Calculated properties

formula & space group & functional & result & measured \\
\hline
NaReO4 & I41/a & r²SCAN & elastic shear modulus 16 GPa; E 41 GPa & - \\
ZrCoIn & Pmma & r2SCAN+rVV10 & elastic shear modulus 62 GPa; E 158 GPa & - \\
Ru2VSi & Fm-3m & r²SCAN & elastic shear modulus 149 GPa; E 379 GPa & - \\
Pt9Zn2Sb & P4/mmm & DFT-LDA & elastic shear modulus 83 GPa; E 225 GPa & - \\
C6H5N3 & Pna21 & r²SCAN & elastic shear modulus 3 GPa; E 7 GPa & - \\
TlDy6S4 & C2/m & r²SCAN & elastic shear modulus 44 GPa; E 112 GPa & - \\
Sc4Ni2In5 & Pbam & r²SCAN & elastic shear modulus 46 GPa; E 116 GPa & - \\
Rh3TlPbS2 & R-3m & r2SCAN+rVV10 & elastic shear modulus 49 GPa; E 128 GPa & - \\
Sc2Si2O7 & P-1 & r²SCAN & elastic shear modulus 83 GPa; E 215 GPa & Sc2Si2O7 (beta (type C), C2/m): Young's modulus = 229 GPa (ceramic, 300 K, nanoindentation) \\
half-Heusler LiMgAs & - & r2SCAN+rVV10 & elastic shear modulus 41 GPa; E 98 GPa & - \\
Na4SnSe4 & P-421c & r²SCAN & elastic shear modulus 10 GPa; E 26 GPa & - \\
marcasite-type RuN2 & - & r²SCAN & elastic shear modulus 180 GPa; E 453 GPa & - \\
K2NpO4 & I4/mmm & r²SCAN & elastic shear modulus 31 GPa; E 80 GPa & - \\
CaB2C6 & Amm2 & r2SCAN+rVV10 & elastic shear modulus 84 GPa; E 212 GPa & - \\
La2Pb5 & Cmmm & r2SCAN+rVV10 & elastic shear modulus 28 GPa; E 72 GPa & - \\
rhombohedral Sb & R-3m & r²SCAN & elastic shear modulus 24.3 GPa; E 58.8 GPa & shear modulus = 20 GPa (trigonal), Young's modulus = 78 GPa (rhombohedral) \\
TbVO3 & Pnma & r2SCAN+U & elastic shear modulus 94 GPa & - \\
Cu15Mg8CrO32 & C2/m & r2SCAN+U & elastic shear modulus 31 GPa; E 84 GPa & - \\
NbSn & Pnma & r²SCAN & elastic shear modulus 38 GPa; E 103 GPa & - \\
LaAgOTe & P4/nmm & r2SCAN+rVV10 & elastic shear modulus 35 GPa; E 90 GPa & - \\
Ca2Au3Ga5 & Ibam & r²SCAN & elastic shear modulus 24 GPa; E 66 GPa & - \\
Pb3Mo15Se19 & P21/m & r²SCAN & elastic shear modulus 22 GPa; E 55 GPa & - \\
quartz-type GaPO4 & - & r2SCAN+rVV10 & elastic shear modulus 29 GPa; E 72 GPa & - \\
La2Pd3Au4 & Cmcm & r²SCAN & elastic shear modulus 34 GPa; E 93 GPa & - \\
LiCo2P5O15 & Pc & r2SCAN+U & elastic shear modulus 37 GPa; E 95 GPa & - \\
Fe5Pt & Cmmm & r²SCAN & elastic shear modulus 84 GPa; E 219 GPa & - \\
ZrFe4Si2 & Pnnm & r²SCAN & elastic shear modulus 76 GPa; E 194 GPa & - \\
YRh2Si & P63/mmc & r2SCAN+rVV10 & elastic shear modulus 80 GPa; E 209 GPa & - \\
HoFeSi3 & Cmmm & r²SCAN & elastic shear modulus 72 GPa; E 179 GPa & - \\
CoSbSe & P2/m & r²SCAN & elastic shear modulus 59 GPa; E 147 GPa & - \\
CrGe15Te8Se8 & P1 & r²SCAN & elastic shear modulus 21 GPa; E 49 GPa & - \\
Yb2AlSi2 & P4/mbm & r²SCAN & elastic shear modulus 64 GPa; E 150 GPa & - \\